First-principles data

[rev-vdW-DF2] TiMoS2Te2 [P-6m2], on the lattice of HfMoS2Te2: average nearest-neighbor distance = 2.619 angstrom, ⟨dNN⟩ (Ti site, 6-fold coordination) = 2.504 angstrom
[r2SCAN+D3(BJ)] C4H3F2N [Pbca], at 1 GPa: V/N = 9.4 Å^3/atom [experimental value: C4H3F2N (Pbca) at ambient pressure: volume 10.40 Å³/atom (120 K, diffraction)]
[MACE-MPA-0 (machine-learned potential)] CrRhPtPd [P4mm], +1.5% biaxial strain in the (100) plane: E_strained − E_unstrained = 8.513 meV atom⁻¹, average in-plane stress (tensile positive) = 6.169 GPa
[DFT-r2SCAN] Ti3Ni3PtSb4 [Cm]: crystal density = 7.939 g/cm³, average nearest-neighbor distance = 2.521 angstrom, cell parameter a = 8.416 angstrom, lattice constant b = 8.460 angstrom, c-axis length = 7.194 angstrom, cell angle beta (conventional cell) = 125.1 deg